Relaxed structures from a DFT study of vanadium (V, which isn't a vacancy) on Si's site in HfSiO4 (I41/amd)

They can include metastable forms and reference structures, such as a clean host or a free molecule. Learned potentials proposed many of the starting structures, and made any amorphous part.

A periodic cell (Hf16O64Si15V, net moment 1 μB), relaxed in HSE06 with forces of up to 0.18 eV/Å left:
96
Lattice="6.5812 -6.5812 5.9708 6.5812 6.5812 5.9708 -6.5812 -6.5812 5.9708" pbc="T T T"
O -1.207 -1.63 2.645
O 1.215 -1.643 2.655
Si 0 -1.646 3.727
Hf 3.318 1.637 3.76
O 3.306 -0.44 4.148
O 3.295 -2.864 4.152
O -0.001 -2.862 4.801
O -0.018 -0.438 4.812
Hf -0.001 -4.94 5.222
Si 3.291 -1.65 5.223
O 4.502 -4.958 5.633
O -4.502 -4.923 5.635
O -2.078 -4.939 5.646
O 2.08 -4.943 5.644
O 2.088 1.646 5.684
O 4.514 1.641 5.65
O 2.076 -1.646 6.295
O 4.501 -1.636 6.299
Si -3.295 -4.94 6.72
Si 3.295 -4.941 6.719
Hf -0.004 -1.655 6.707
Hf 6.58 -1.621 6.684
Si 3.306 1.643 6.738
Hf 6.587 4.903 6.685
O 6.65 -6.21 7.018
O 6.511 -3.67 7.018
O 0.002 -6.151 7.123
O 0 -3.73 7.123
O 6.58 0.434 7.136
O 6.582 2.848 7.136
O -3.297 -6.156 7.791
O 3.311 -6.148 7.8
O -3.311 -3.732 7.801
O 3.297 -3.727 7.792
O 3.31 0.429 7.809
O 3.314 2.858 7.808
Hf -3.292 -8.23 8.207
Hf 3.297 -8.225 8.212
Si 0 -4.94 8.2
V 6.582 -4.94 8.208
Hf 3.292 -1.651 8.21
Si 6.582 1.641 8.216
O -1.212 -8.212 8.608
O 1.218 -8.207 8.608
O -1.217 -1.674 8.609
O 1.212 -1.669 8.607
O 5.367 -1.656 8.625
O 7.79 -1.67 8.617
O -1.206 -4.941 9.282
O 1.207 -4.939 9.281
O 5.371 1.642 9.292
O 7.792 1.64 9.294
O 7.851 -5.012 9.399
O 5.312 -4.87 9.398
Si 0.003 -8.216 9.678
Hf 3.263 -4.937 9.736
Si -0.002 -1.665 9.678
Si 6.581 -1.654 9.698
Hf 3.296 1.645 9.711
Hf 9.866 1.638 9.705
O 3.294 -9.439 10.116
O 3.286 -7.014 10.122
O 3.277 -2.86 10.118
O 9.877 -2.865 10.121
O 3.287 -0.435 10.122
O 9.871 -0.443 10.116
O 0.004 -9.434 10.731
O -0.005 -0.447 10.731
O -0.001 -7.008 10.765
O 0 -2.873 10.766
O 6.6 -2.861 10.782
O 6.583 -0.438 10.773
Hf 0.002 -11.521 11.157
Si 3.289 -8.229 11.193
Hf 0.002 -4.941 11.195
Hf 6.58 -4.941 11.232
Si 9.874 -1.651 11.194
Si 3.291 -1.65 11.193
O 2.068 -4.94 11.622
O 4.494 -4.945 11.657
O 2.074 -8.226 12.264
O 4.499 -8.234 12.271
O 2.081 -1.664 12.268
O 4.506 -1.654 12.265
O 11.088 -1.655 12.267
O 8.666 -1.647 12.273
Si 3.276 -4.943 12.71
Hf 6.584 -1.645 12.679
O 6.581 -6.157 13.11
O 6.583 -3.724 13.11
O 3.268 -6.158 13.779
O 3.272 -3.728 13.779
Hf 3.284 -8.237 14.175
Si 6.581 -4.94 14.179
O 5.366 -4.941 15.249
O 7.797 -4.939 15.248

A periodic cell (Hf16O64Si15V, charge -1, net moment 2 μB), relaxed in HSE06 with forces of up to 0.14 eV/Å left:
96
Lattice="6.5812 -6.5812 5.9708 6.5812 6.5812 5.9708 -6.5812 -6.5812 5.9708" pbc="T T T"
O -1.213 -1.621 2.655
O 1.214 -1.621 2.656
Si 0 -1.639 3.726
Hf 3.279 1.644 3.783
O 3.289 -2.856 4.152
O 3.307 -0.437 4.153
O 0 -2.864 4.793
O 0 -0.452 4.831
Hf -0.001 -4.936 5.224
Si 3.292 -1.645 5.225
O -4.485 -4.937 5.62
O 4.485 -4.937 5.618
O -2.073 -4.937 5.657
O 2.073 -4.937 5.656
O 2.095 1.645 5.738
O 4.519 1.645 5.662
O 2.081 -1.647 6.299
O 4.5 -1.63 6.297
Si -3.298 -4.937 6.724
Si 3.298 -4.937 6.723
Hf -0.001 -1.652 6.701
Hf 6.583 -1.657 6.666
Hf 6.583 4.946 6.667
Si 3.324 1.644 6.76
O 6.581 -6.224 6.929
O 6.581 -3.649 6.929
O 0.001 -6.145 7.122
O 0.001 -3.729 7.122
O 6.581 0.432 7.142
O 6.581 2.857 7.142
O -3.316 -6.151 7.795
O 3.316 -6.15 7.795
O -3.316 -3.723 7.795
O 3.316 -3.724 7.795
O 3.333 0.427 7.826
O 3.333 2.862 7.826
Hf -3.302 -8.217 8.209
Hf 3.301 -8.217 8.213
Si 0 -4.937 8.207
V 6.582 -4.937 8.21
Hf 3.301 -1.657 8.211
Si 6.582 1.645 8.214
O -1.218 -8.185 8.595
O 1.218 -8.185 8.595
O -1.218 -1.689 8.595
O 1.218 -1.688 8.594
O 5.368 -1.672 8.626
O 7.795 -1.672 8.626
O -1.212 -4.936 9.279
O 1.212 -4.937 9.279
O 5.373 1.644 9.298
O 7.789 1.644 9.299
O 5.294 -4.937 9.491
O 7.869 -4.937 9.492
Si 0 -8.195 9.66
Si 0 -1.679 9.661
Si 6.581 -1.654 9.697
Hf 3.297 1.645 9.72
Hf 9.866 1.645 9.716
Hf 3.302 -4.937 9.757
O 3.292 -9.437 10.122
O 3.275 -7.017 10.124
O 3.275 -2.856 10.123
O 9.888 -2.855 10.123
O 3.292 -0.436 10.122
O 9.871 -0.437 10.122
O 0 -9.424 10.682
O 0 -0.45 10.682
O 0 -6.999 10.758
O 0 -2.875 10.759
O 6.582 -2.841 10.802
O 6.582 -0.429 10.764
Hf 0.001 -11.518 11.174
Si 3.29 -8.226 11.195
Hf 0.001 -4.937 11.197
Hf 6.58 -4.938 11.218
Si 3.29 -1.647 11.195
Si 9.873 -1.647 11.196
O 2.062 -4.937 11.633
O 4.488 -4.937 11.71
O 2.081 -8.211 12.267
O 4.501 -8.229 12.269
O 2.081 -1.662 12.267
O 11.081 -1.662 12.268
O 4.5 -1.645 12.269
O 8.663 -1.645 12.27
Si 3.258 -4.937 12.731
Hf 6.58 -1.641 12.673
O 6.582 -6.161 13.123
O 6.582 -3.712 13.122
O 3.249 -6.155 13.796
O 3.249 -3.718 13.796
Hf 3.28 -8.238 14.178
Si 6.581 -4.937 14.181
O 5.357 -4.937 15.24
O 7.806 -4.937 15.24

A periodic cell (Hf16O64Si15V, charge -2, net moment 3 μB), relaxed in HSE06 with forces of up to 0.13 eV/Å left:
96
Lattice="6.5812 -6.5812 5.9708 6.5812 6.5812 5.9708 -6.5812 -6.5812 5.9708" pbc="T T T"
O -1.214 -1.605 2.653
O 1.214 -1.605 2.653
Si 0 -1.625 3.721
Hf 3.245 1.644 3.807
O 3.288 -2.853 4.152
O 3.311 -0.438 4.155
O 0 -2.865 4.78
O 0 -0.466 4.852
Hf -0.001 -4.936 5.224
Si 3.292 -1.644 5.225
O -4.471 -4.937 5.598
O 4.471 -4.937 5.597
O -2.072 -4.937 5.67
O 2.073 -4.937 5.669
O 4.529 1.645 5.67
O 2.105 1.645 5.8
O 2.084 -1.649 6.298
O 4.499 -1.627 6.295
Hf 6.583 -1.691 6.642
Hf 6.583 4.979 6.642
Si -3.311 -4.937 6.729
Si 3.312 -4.937 6.728
Hf -0.001 -1.655 6.693
O 6.581 -6.229 6.823
O 6.582 -3.645 6.825
Si 3.349 1.645 6.782
O 0.001 -6.142 7.114
O 0.001 -3.732 7.114
O 6.581 0.428 7.148
O 6.581 2.86 7.148
O -3.331 -6.151 7.797
O 3.332 -6.15 7.797
O -3.331 -3.723 7.797
O 3.331 -3.723 7.797
O 3.362 0.423 7.843
O 3.363 2.867 7.842
Hf -3.308 -8.211 8.209
Hf 3.307 -8.211 8.213
Si 0 -4.937 8.208
V 6.58 -4.938 8.21
Hf 3.307 -1.662 8.211
Si 6.582 1.644 8.213
O -1.222 -8.156 8.578
O 1.223 -8.156 8.578
O -1.222 -1.718 8.578
O 1.222 -1.719 8.577
O 5.368 -1.687 8.623
O 7.795 -1.687 8.624
O -1.215 -4.937 9.273
O 1.215 -4.937 9.273
O 5.376 1.644 9.306
O 7.786 1.644 9.307
Si 0 -8.169 9.637
O 5.289 -4.936 9.597
O 7.873 -4.936 9.596
Si 0 -1.705 9.638
Si 6.581 -1.667 9.692
Hf 3.3 1.645 9.728
Hf 9.863 1.645 9.723
Hf 3.335 -4.937 9.781
O 3.294 -9.434 10.123
O 3.272 -7.019 10.126
O 3.271 -2.854 10.126
O 9.892 -2.853 10.125
O 3.294 -0.439 10.123
O 9.869 -0.44 10.123
O -0.001 -9.413 10.62
O 0 -0.461 10.62
O 0 -6.989 10.749
O 0 -2.885 10.749
O 6.582 -2.826 10.823
O 6.582 -0.428 10.751
Hf 0.002 -11.518 11.167
Si 3.289 -8.226 11.195
Hf 0.002 -4.938 11.197
Hf 6.58 -4.937 11.224
Si 3.289 -1.648 11.195
Si 9.874 -1.648 11.196
O 2.052 -4.937 11.642
O 4.477 -4.937 11.772
O 2.082 -8.208 12.264
O 4.498 -8.231 12.268
O 2.083 -1.665 12.265
O 11.08 -1.666 12.266
O 4.497 -1.642 12.268
O 8.666 -1.642 12.269
Hf 6.58 -1.638 12.665
Si 3.232 -4.937 12.754
O 6.582 -6.173 13.138
O 6.582 -3.7 13.138
O 3.219 -6.16 13.813
O 3.219 -3.714 13.813
Hf 3.274 -8.243 14.178
Si 6.581 -4.937 14.181
O 5.345 -4.937 15.225
O 7.818 -4.936 15.224

A periodic cell (Hf16O64Si15V, charge -3, net moment 4 μB), relaxed in HSE06 with forces of up to 0.12 eV/Å left:
96
Lattice="6.5812 -6.5812 5.9708 6.5812 6.5812 5.9708 -6.5812 -6.5812 5.9708" pbc="T T T"
O -1.151 -1.597 2.638
O 1.248 -1.608 2.664
Si 0.024 -1.622 3.72
Hf 3.233 1.644 3.801
O 3.288 -2.853 4.155
O 3.306 -0.434 4.162
O 0.016 -2.861 4.786
O 0.02 -0.462 4.856
Hf 0.002 -4.934 5.225
Si 3.292 -1.644 5.225
O -4.468 -4.946 5.591
O 4.474 -4.918 5.593
O -2.067 -4.941 5.67
O 2.077 -4.922 5.663
O 4.527 1.632 5.657
O 2.111 1.634 5.788
O 2.083 -1.649 6.295
O 4.504 -1.631 6.288
Hf 6.582 -1.703 6.648
Si -3.31 -4.934 6.721
Si 3.315 -4.912 6.729
Hf 0.002 -1.652 6.693
Hf 6.564 4.97 6.664
O 6.607 -6.234 6.807
O 6.607 -3.656 6.842
Si 3.354 1.627 6.781
O -0.013 -6.13 7.105
O -0.004 -3.727 7.118
O 6.587 2.846 7.146
O 6.58 0.42 7.153
O -3.334 -6.14 7.797
O 3.341 -6.088 7.812
O -3.329 -3.718 7.784
O 3.328 -3.689 7.786
O 3.364 0.395 7.829
O 3.383 2.81 7.856
Hf -3.306 -8.211 8.204
Hf 3.311 -8.208 8.212
V 6.54 -4.98 8.21
Si -0.008 -4.936 8.206
Hf 3.308 -1.661 8.217
Si 6.582 1.636 8.214
O -1.25 -8.154 8.592
O 1.166 -8.136 8.565
O -1.223 -1.72 8.581
O 1.214 -1.722 8.578
O 5.379 -1.69 8.624
O 7.8 -1.685 8.637
O -1.223 -4.938 9.268
O 1.202 -4.931 9.275
O 5.388 1.632 9.316
O 7.791 1.64 9.303
Si -0.018 -8.164 9.64
O 5.285 -4.909 9.613
O 7.863 -4.91 9.579
Si -0.003 -1.705 9.642
Si 6.584 -1.666 9.7
Hf 9.866 1.647 9.724
Hf 3.303 1.658 9.709
Hf 3.327 -4.955 9.758
O 3.266 -2.864 10.132
O 9.893 -2.855 10.114
O 3.296 -0.443 10.124
O 9.873 -0.437 10.116
O 3.296 -9.455 10.161
O 3.269 -7.01 10.159
O -0.011 -9.408 10.632
O -0.002 -0.456 10.612
O -0.013 -6.991 10.763
O -0.002 -2.888 10.751
O 6.573 -2.823 10.83
O 6.578 -0.423 10.752
Hf 0.01 -11.516 11.169
Si 3.289 -8.23 11.203
Hf -0.003 -4.942 11.197
Hf 6.583 -4.928 11.222
Si 3.285 -1.652 11.195
Si 9.869 -1.648 11.189
O 2.049 -4.939 11.641
O 4.481 -4.939 11.78
O 11.09 -1.669 12.232
O 8.645 -1.641 12.231
O 2.081 -8.206 12.276
O 4.501 -8.227 12.274
O 2.073 -1.67 12.259
O 4.494 -1.641 12.267
Si 3.232 -4.94 12.75
Hf 6.593 -1.635 12.684
O 6.584 -6.172 13.14
O 6.579 -3.707 13.135
O 3.218 -6.16 13.811
O 3.215 -3.722 13.812
Hf 3.273 -8.244 14.179
Si 6.581 -4.937 14.181
O 5.346 -4.934 15.223
O 7.811 -4.939 15.227

A periodic cell (Hf16O64Si15V, charge +1), relaxed in DD-RSH-CAM:
96
Lattice="6.5812 -6.5812 5.9708 6.5812 6.5812 5.9708 -6.5812 -6.5812 5.9708" pbc="T T T"
O -1.202 -1.645 2.651
O 1.203 -1.645 2.652
Si 0 -1.642 3.73
Hf 3.361 1.645 3.749
O 3.295 -2.851 4.151
O 3.298 -0.437 4.152
O 0 -2.842 4.81
O 0 -0.418 4.79
Hf 0 -4.937 5.225
Si 3.292 -1.645 5.225
O -2.095 -4.937 5.639
O 2.095 -4.937 5.639
O 4.505 1.644 5.649
O -4.519 -4.937 5.661
O 4.519 -4.936 5.66
O 2.091 1.644 5.651
O 2.086 -1.642 6.299
O 4.5 -1.639 6.298
Si -3.295 -4.937 6.72
Si 3.295 -4.937 6.72
Hf 0 -1.656 6.714
Hf 6.582 -1.576 6.7
Si 3.294 1.644 6.726
Hf 6.582 4.865 6.701
O 6.58 -6.191 7.115
O 0 -6.14 7.129
O 0 -3.734 7.129
O 6.582 -3.682 7.118
O 6.582 0.452 7.135
O 6.582 2.837 7.135
O -3.291 -6.139 7.798
O 3.292 -6.139 7.798
O -3.292 -3.734 7.798
O 3.292 -3.734 7.798
O 3.297 0.44 7.799
O 3.297 2.848 7.799
Hf -3.29 -8.228 8.21
Hf 3.29 -8.228 8.211
Si 0 -4.937 8.197
V 6.581 -4.937 8.21
Hf 3.29 -1.645 8.21
Si 6.581 1.645 8.223
O -1.204 -8.221 8.622
O 1.204 -8.221 8.621
O -1.204 -1.653 8.621
O 1.204 -1.654 8.621
O 5.379 -1.647 8.622
O 7.784 -1.647 8.622
O -1.192 -4.936 9.285
O 1.193 -4.937 9.285
O 5.327 -4.937 9.305
O 7.837 -4.938 9.303
O 5.378 1.644 9.291
O 7.785 1.644 9.292
Si 0 -8.224 9.694
Hf 3.221 -4.937 9.72
Si 6.581 -1.65 9.701
Si 0 -1.65 9.694
Hf 3.3 1.645 9.706
Hf 9.862 1.645 9.706
O 3.286 -9.432 10.122
O 3.284 -7.018 10.122
O 3.284 -2.855 10.122
O 9.878 -2.855 10.122
O 3.286 -0.441 10.122
O 9.877 -0.441 10.122
O 0 -9.427 10.77
O 0 -7.013 10.771
O 0 -2.86 10.771
O 6.582 -2.875 10.76
O 6.581 -0.451 10.782
O 0 -0.447 10.769
Hf 0 -11.518 11.121
Si 3.29 -8.226 11.196
Hf 0 -4.937 11.196
Si 3.29 -1.647 11.195
Si 9.873 -1.647 11.196
Hf 6.581 -4.937 11.27
O 2.077 -4.937 11.62
O 4.49 -4.937 11.623
O 2.082 -8.221 12.269
O 4.496 -8.223 12.269
O 2.082 -1.652 12.269
O 4.496 -1.651 12.269
O 8.667 -1.65 12.269
O 11.081 -1.653 12.269
Si 3.287 -4.937 12.697
Hf 6.581 -1.636 12.686
O 6.582 -6.14 13.108
O 6.582 -3.734 13.107
O 3.284 -6.141 13.77
O 3.283 -3.733 13.77
Hf 3.292 -8.227 14.181
Si 6.581 -4.937 14.181
O 5.379 -4.937 15.254
O 7.784 -4.937 15.255

A periodic cell (Hf16O64Si15V, net moment 1 μB), relaxed in DD-RSH-CAM with forces of up to 0.16 eV/Å left:
96
Lattice="6.5812 -6.5812 5.9708 6.5812 6.5812 5.9708 -6.5812 -6.5812 5.9708" pbc="T T T"
O -1.201 -1.63 2.649
O 1.207 -1.64 2.656
Si 0 -1.647 3.727
Hf 3.314 1.638 3.763
O 3.294 -2.855 4.153
O 3.304 -0.446 4.15
O 0 -2.855 4.8
O -0.011 -0.447 4.811
Hf -0.001 -4.94 5.222
Si 3.292 -1.649 5.223
O 4.493 -4.952 5.634
O -4.493 -4.929 5.636
O -2.085 -4.94 5.647
O 2.086 -4.942 5.645
O 2.096 1.645 5.69
O 4.506 1.641 5.652
O 2.085 -1.647 6.294
O 4.495 -1.637 6.297
Si -3.294 -4.941 6.719
Si 3.294 -4.94 6.718
Hf -0.003 -1.657 6.706
Hf 6.581 -1.625 6.681
Si 3.307 1.642 6.74
Hf 6.585 4.907 6.682
O 6.621 -6.201 7.012
O 6.54 -3.68 7.013
O 0.001 -6.143 7.126
O 0 -3.738 7.126
O 6.58 0.441 7.136
O 6.582 2.841 7.136
O -3.3 -6.148 7.79
O 3.311 -6.141 7.797
O -3.31 -3.739 7.797
O 3.3 -3.735 7.791
O 3.311 0.436 7.809
O 3.314 2.849 7.808
Hf -3.293 -8.229 8.207
Hf 3.296 -8.226 8.212
Si 0 -4.94 8.202
V 6.582 -4.94 8.208
Hf 3.293 -1.652 8.21
Si 6.582 1.641 8.215
O -1.206 -8.211 8.608
O 1.209 -8.208 8.607
O -1.209 -1.674 8.608
O 1.206 -1.67 8.607
O 5.375 -1.659 8.626
O 7.783 -1.669 8.621
O -1.2 -4.941 9.281
O 1.201 -4.939 9.28
O 5.378 1.641 9.29
O 7.784 1.64 9.291
O 7.841 -4.982 9.405
O 5.322 -4.899 9.404
Si 0.002 -8.215 9.676
Hf 3.267 -4.939 9.738
Si -0.001 -1.666 9.676
Si 6.581 -1.653 9.698
Hf 3.298 1.644 9.712
Hf 9.865 1.639 9.706
O 3.293 -9.432 10.118
O 3.285 -7.023 10.123
O 3.278 -2.854 10.12
O 9.879 -2.857 10.123
O 3.288 -0.444 10.123
O 9.871 -0.45 10.118
O 0.003 -9.426 10.726
O -0.004 -0.455 10.726
O -0.001 -7.016 10.763
O 0 -2.865 10.764
O 6.594 -2.853 10.781
O 6.583 -0.445 10.771
Hf 0.002 -11.521 11.153
Si 3.29 -8.229 11.193
Hf 0.002 -4.941 11.194
Hf 6.58 -4.941 11.236
Si 3.29 -1.651 11.193
Si 9.874 -1.651 11.194
O 2.075 -4.94 11.624
O 4.486 -4.944 11.662
O 2.083 -8.225 12.263
O 4.492 -8.233 12.269
O 2.087 -1.662 12.266
O 4.497 -1.653 12.264
O 11.08 -1.656 12.265
O 8.672 -1.647 12.27
Si 3.275 -4.942 12.712
Hf 6.583 -1.643 12.679
O 6.582 -6.149 13.112
O 6.583 -3.732 13.111
O 3.268 -6.15 13.779
O 3.271 -3.734 13.78
Hf 3.285 -8.236 14.175
Si 6.581 -4.94 14.179
O 5.374 -4.941 15.248
O 7.79 -4.94 15.247

A periodic cell (Hf16O64Si15V, charge -1, net moment 2 μB), relaxed in DD-RSH-CAM:
96
Lattice="6.5812 -6.5812 5.9708 6.5812 6.5812 5.9708 -6.5812 -6.5812 5.9708" pbc="T T T"
O -1.206 -1.62 2.657
O 1.207 -1.62 2.658
Si 0 -1.642 3.726
Hf 3.278 1.644 3.789
O 3.289 -2.848 4.153
O 3.306 -0.444 4.155
O 0 -2.859 4.792
O 0 -0.461 4.828
Hf -0.001 -4.937 5.224
Si 3.292 -1.645 5.225
O -4.476 -4.937 5.622
O 4.476 -4.937 5.622
O -2.078 -4.937 5.658
O 2.079 -4.937 5.657
O 2.104 1.645 5.744
O 4.513 1.645 5.666
O 2.089 -1.647 6.297
O 4.493 -1.631 6.295
Si -3.295 -4.937 6.724
Si 3.295 -4.937 6.723
Hf -0.001 -1.653 6.7
Hf 6.582 -1.659 6.66
Hf 6.582 4.948 6.661
Si 3.325 1.644 6.763
O 6.581 -6.223 6.92
O 6.581 -3.65 6.921
O 0.001 -6.137 7.124
O 0.001 -3.736 7.124
O 6.581 0.44 7.143
O 6.581 2.849 7.142
O -3.316 -6.143 7.793
O 3.317 -6.143 7.793
O -3.317 -3.73 7.793
O 3.316 -3.731 7.793
O 3.333 0.434 7.827
O 3.333 2.855 7.827
Hf -3.301 -8.217 8.21
Hf 3.301 -8.217 8.212
Si 0 -4.937 8.208
V 6.582 -4.937 8.21
Hf 3.301 -1.657 8.211
Si 6.582 1.645 8.213
O -1.211 -8.185 8.594
O 1.211 -8.185 8.593
O -1.211 -1.689 8.594
O 1.211 -1.689 8.593
O 5.375 -1.672 8.628
O 7.788 -1.672 8.628
O -1.204 -4.936 9.278
O 1.205 -4.937 9.278
O 5.381 1.644 9.296
O 7.782 1.644 9.297
O 5.295 -4.937 9.5
O 7.868 -4.937 9.5
Si 0 -8.193 9.657
Si 0 -1.681 9.657
Si 6.581 -1.651 9.697
Hf 3.298 1.645 9.72
Hf 9.865 1.645 9.718
Hf 3.304 -4.937 9.762
O 3.292 -9.43 10.124
O 3.276 -7.024 10.126
O 3.276 -2.849 10.125
O 9.887 -2.848 10.125
O 3.292 -0.444 10.124
O 9.871 -0.444 10.124
O 0 -9.414 10.676
O 0 -0.46 10.676
O 0 -7.005 10.754
O 0 -2.869 10.754
O 6.582 -2.832 10.799
O 6.582 -0.434 10.763
Hf 0.001 -11.518 11.168
Si 3.29 -8.226 11.196
Hf 0.001 -4.937 11.196
Hf 6.581 -4.937 11.224
Si 3.29 -1.647 11.195
Si 9.873 -1.647 11.196
O 2.068 -4.937 11.637
O 4.478 -4.937 11.716
O 2.088 -8.212 12.265
O 4.493 -8.229 12.267
O 2.088 -1.661 12.265
O 11.074 -1.661 12.266
O 4.493 -1.645 12.267
O 8.67 -1.645 12.268
Si 3.256 -4.937 12.734
Hf 6.581 -1.64 12.672
O 6.582 -6.155 13.124
O 6.582 -3.719 13.124
O 3.248 -6.148 13.798
O 3.248 -3.726 13.798
Hf 3.28 -8.238 14.179
Si 6.581 -4.937 14.181
O 5.364 -4.937 15.238
O 7.799 -4.937 15.238

A periodic cell (Hf16O64Si15V, charge -2, net moment 3 μB), relaxed in DD-RSH-CAM with forces of up to 0.18 eV/Å left:
96
Lattice="6.5812 -6.5812 5.9708 6.5812 6.5812 5.9708 -6.5812 -6.5812 5.9708" pbc="T T T"
O -1.207 -1.605 2.658
O 1.207 -1.605 2.658
Si 0 -1.628 3.723
Hf 3.247 1.645 3.814
O 3.288 -2.845 4.154
O 3.311 -0.445 4.158
O 0 -2.858 4.78
O 0 -0.476 4.851
Hf 0.001 -4.937 5.225
Si 3.292 -1.645 5.224
O -4.461 -4.937 5.598
O 4.462 -4.937 5.6
O -2.078 -4.937 5.67
O 2.078 -4.937 5.671
O 4.523 1.644 5.676
O 2.117 1.644 5.805
O 2.092 -1.649 6.295
O 4.491 -1.626 6.292
Hf 6.581 -1.69 6.637
Hf 6.581 4.978 6.635
Si -3.309 -4.937 6.727
Si 3.309 -4.937 6.727
Hf 0.001 -1.654 6.694
O 6.582 -6.232 6.817
O 6.583 -3.642 6.818
Si 3.351 1.644 6.786
O 0 -6.134 7.116
O 0 -3.74 7.115
O 6.582 0.438 7.149
O 6.582 2.851 7.149
O -3.332 -6.144 7.792
O 3.332 -6.144 7.792
O -3.332 -3.73 7.791
O 3.332 -3.73 7.792
O 3.363 0.43 7.844
O 3.363 2.859 7.844
Hf -3.309 -8.208 8.211
Hf 3.309 -8.209 8.208
Si 0 -4.937 8.208
V 6.58 -4.938 8.21
Hf 3.309 -1.665 8.209
Si 6.581 1.644 8.213
O -1.214 -8.155 8.577
O 1.214 -8.155 8.577
O -1.214 -1.719 8.576
O 1.215 -1.719 8.577
O 5.374 -1.688 8.629
O 7.788 -1.687 8.629
O -1.207 -4.937 9.271
O 1.207 -4.937 9.271
O 5.384 1.645 9.305
O 7.779 1.645 9.305
Si 0 -8.168 9.635
O 5.286 -4.936 9.604
O 7.876 -4.936 9.603
Si 0 -1.706 9.634
Si 6.582 -1.665 9.693
Hf 3.299 1.644 9.726
Hf 9.864 1.644 9.729
Hf 3.334 -4.936 9.784
O 3.294 -9.426 10.125
O 3.271 -7.027 10.128
O 3.271 -2.846 10.129
O 9.892 -2.847 10.129
O 3.294 -0.448 10.125
O 9.87 -0.447 10.125
O 0 -9.402 10.616
O 0.001 -0.472 10.615
O 0 -6.995 10.745
O 0 -2.879 10.745
O 6.581 -0.434 10.75
O 6.581 -2.817 10.822
Hf 0 -11.519 11.171
Si 3.289 -8.226 11.196
Hf -0.001 -4.937 11.195
Hf 6.582 -4.936 11.22
Si 3.289 -1.647 11.196
Si 9.874 -1.647 11.195
O 2.058 -4.937 11.646
O 4.465 -4.937 11.776
O 2.091 -8.207 12.263
O 4.489 -8.23 12.267
O 2.09 -1.666 12.263
O 11.073 -1.666 12.262
O 4.489 -1.643 12.267
O 8.673 -1.643 12.266
Hf 6.582 -1.638 12.664
Si 3.231 -4.937 12.757
O 6.581 -6.162 13.136
O 6.581 -3.711 13.136
O 3.218 -6.151 13.815
O 3.218 -3.723 13.815
Hf 3.272 -8.246 14.183
Si 6.582 -4.937 14.181
O 5.356 -4.936 15.226
O 7.807 -4.936 15.226

A periodic cell (Hf16O64Si15V, charge -3, net moment 4 μB), relaxed in DD-RSH-CAM:
96
Lattice="6.5812 -6.5812 5.9708 6.5812 6.5812 5.9708 -6.5812 -6.5812 5.9708" pbc="T T T"
O -1.122 -1.608 2.632
O 1.256 -1.609 2.677
Si 0.033 -1.63 3.722
Hf 3.237 1.642 3.811
O 3.29 -2.847 4.159
O 3.307 -0.439 4.164
O 0.016 -2.856 4.791
O 0.017 -0.472 4.851
Hf -0.002 -4.939 5.225
Si 3.293 -1.643 5.225
O -4.461 -4.944 5.598
O 4.463 -4.92 5.597
O -2.073 -4.941 5.674
O 2.081 -4.921 5.659
O 4.524 1.627 5.664
O 2.124 1.625 5.795
O 2.09 -1.646 6.291
O 4.497 -1.63 6.286
Hf 6.578 -1.702 6.64
Si -3.309 -4.936 6.723
Si 3.307 -4.903 6.727
Hf 0.005 -1.651 6.697
Hf 6.561 4.972 6.654
O 6.6 -6.237 6.793
O 6.604 -3.65 6.823
Si 3.357 1.611 6.786
O -0.011 -6.122 7.108
O -0.001 -3.734 7.119
O 6.591 2.836 7.144
O 6.581 0.427 7.155
O -3.338 -6.138 7.794
O 3.331 -6.059 7.817
O -3.329 -3.725 7.782
O 3.327 -3.68 7.772
O 3.364 0.385 7.829
O 3.386 2.779 7.862
Hf -3.307 -8.21 8.2
Hf 3.309 -8.209 8.21
V 6.554 -4.972 8.21
Si -0.007 -4.933 8.207
Hf 3.308 -1.663 8.22
Si 6.585 1.636 8.214
O -1.26 -8.155 8.593
O 1.135 -8.132 8.56
O -1.216 -1.721 8.578
O 1.21 -1.722 8.576
O 5.38 -1.693 8.627
O 7.793 -1.686 8.639
O -1.216 -4.938 9.265
O 1.193 -4.928 9.276
O 5.396 1.633 9.313
O 7.785 1.644 9.302
Si -0.033 -8.162 9.636
O 5.284 -4.912 9.624
O 7.87 -4.908 9.601
Si -0.002 -1.708 9.637
Si 6.582 -1.664 9.698
Hf 9.867 1.65 9.723
Hf 3.303 1.657 9.711
Hf 3.331 -4.956 9.765
O 3.267 -2.856 10.132
O 9.893 -2.848 10.115
O 3.294 -0.45 10.127
O 9.874 -0.442 10.113
O 3.301 -9.451 10.175
O 3.271 -7.012 10.17
O -0.019 -9.395 10.627
O -0.002 -0.465 10.601
O -0.004 -2.882 10.744
O 6.578 -0.428 10.746
O -0.017 -6.994 10.757
O 6.574 -2.815 10.825
Hf 0.009 -11.52 11.163
Si 3.291 -8.228 11.206
Hf 0.001 -4.937 11.195
Hf 6.58 -4.926 11.228
Si 3.284 -1.652 11.196
Si 9.871 -1.646 11.185
O 2.055 -4.941 11.648
O 4.472 -4.94 11.789
O 11.087 -1.667 12.221
O 8.649 -1.635 12.216
O 2.088 -8.207 12.276
O 4.495 -8.225 12.278
O 2.081 -1.67 12.259
O 4.487 -1.642 12.265
Hf 6.594 -1.634 12.681
Si 3.23 -4.94 12.754
O 6.586 -6.165 13.141
O 6.581 -3.714 13.135
O 3.216 -6.153 13.812
O 3.216 -3.727 13.814
Hf 3.273 -8.245 14.181
Si 6.582 -4.936 14.181
O 5.353 -4.932 15.221
O 7.804 -4.937 15.228
